| formula | space group | system | method | remark | result | experiment |
|---|---|---|---|---|---|---|
| Ti2Ni6B | Fm-3m | - | MACE-MPA-0 (machine-learned potential) | - | formation energy -0.39 eV/atom | - |
| ZrRuCoAl | F-43m | - | TM | - | density of states within about 0.2 eV of the Fermi level 0.105 states/eV per atom | - |
| Sb2SeO6 | Ccce | - | PBEsol | doubtful | hole mass (harmonic mean over directions) 1.480 m_e | - |
| CaTiO3 | I4/m | - | r2SCAN | - | density 3.192 g/cm³; mean distance to the nearest neighbour 1.913 Å; lattice constant a 12.68 Å; lattice constant c 3.521 Å; mean distance from the Ca site to its 5 nearest neighbours 2.323 Å | CaTiO3 (orthorhombic perovskite, Pnma): density 4.03 g/cm³ (from X-ray cell) |
| CuNCO | Cm | +1.2% uniaxial strain along [010] | TASK | doubtful | electron effective mass 2.01 m_e | - |
| Fe2PdCo6 | C2/m | - | PBEsol | - | density 9.463 g/cm³; mean distance to the nearest neighbour 2.445 Å; lattice constant a 7.941 Å; lattice constant b 3.539 Å; lattice constant c 7.536 Å; β of the conventional cell 108.7 ° | - |
| Sn3Ti3C4Ge2 | P3m1 | external pressure of 1 GPa | CHGNet 0.3.0 (machine-learned potential) | - | volume 17.4 Å³/atom | - |
| Sn2BeCd3Se6 | P3m1 | - | PET-MAD-S 1.6 (machine-learned potential) | - | lowest optical phonon at the zone centre (negative if imaginary) -31.55 cm⁻¹ | - |
| MgO | Pm-3m | - | PBEsol | - | volume 9.1 Å³/atom | MgO (Fm-3m): volume 9.35 Å³/atom (300 K, diffraction) |
| MgSnCSe | C2 | - | HSE06@PBE | - | calculated band gap 0.93 eV | - |
| monteponite (CdO) | - | +2% isotropic strain within the (001) plane | HSE06 | doubtful | calculated band gap 0.73 eV | unstrained CdO (Fm-3m): optical gap 2.1 eV (mostly optical data, may exceed electronic gap) |
| Al6PSb5 | Pmmm | external pressure of 3 GPa | PET-OMat-S (machine-learned potential) | - | volume 20.4 Å³/atom | - |